Computed values

At the r²SCAN+U level, MnVO₄ in I4₁md, tetragonal shows a maximum on-site magnetic moment of 2.73 μ_B, a saturation magnetisation μ_0M_s of 0.81 T and an energy by which FM order is favored over the best competing order of 20.7 meV per magnetic atom. According to r2SCAN, LiCrS₂ in P3̄m1, trigonal has a cell volume per atom of 15.7 Å^3/atom. As measured, it has a volume of 15.57 Å³/atom (diffraction). At the r2SCAN level, CaIr₄Ga₄ in P4/mmm, tetragonal shows a formation enthalpy of -0.56 eV atom⁻¹. At the r2SCAN level, Rb3HfF7 in P4/mbm shows a magnetic moment per atom of 0.00 μB/atom. According to r²SCAN+rVV10, Tl₄BaSnTe₄ in R3̄m, rhombohedral has a density of 7.18 g/cm3, a decomposition energy ΔEd (compound minus competing phases) of 44 meV atom⁻¹ and a cohesive energy Ec of 3.16 eV atom⁻¹. According to r²SCANh, Cu2In2SiS6 in Cc has a formation enthalpy of -0.67 eV atom⁻¹. According to r2SCAN, DyCuSb2 in P4/nmm has a density of 8.59 g/cm3, a decomposition energy ΔEd (compound minus competing phases) of 0 meV atom⁻¹ and a total DOS at the Fermi energy of 0.30 per eV per atom. According to r2SCAN, PtRh2O4 in P42/mmc has a density of 9.03 g/cm3, a decomposition energy ΔEd (compound minus competing phases) of 153 meV atom⁻¹, a cohesive energy Ec of 4.66 eV atom⁻¹ and a total DOS at the Fermi energy of 0.68 per eV per atom.